Computed values

We ran PBE+D3 on ordered Mg0.5Hg0.5S5 in #12 (remark: doubtful: it includes the strain energy of another functional's geometry) and found that its formation energy is -0.07 eV/atom. We ran PET-OMAD-S (machine-learned potential) on Al4PAs2Sb in #6 and found that its formation energy is -0.36 eV/atom. We ran DFT (PBEsol) on potassium tantalum niobium oxide (K2TaNbO6) in #225 and found that its formation energy is -2.68 eV/atom. When SnAu (P63/mmc) is measured, the formation enthalpy is -30.5 kJ/mol (at 273 K, by metal solution calorimetry). When intermetallic SnAu in #194 is calculated with MACE-MPA-0 (machine-learned potential), the formation energy is -0.07 eV/atom.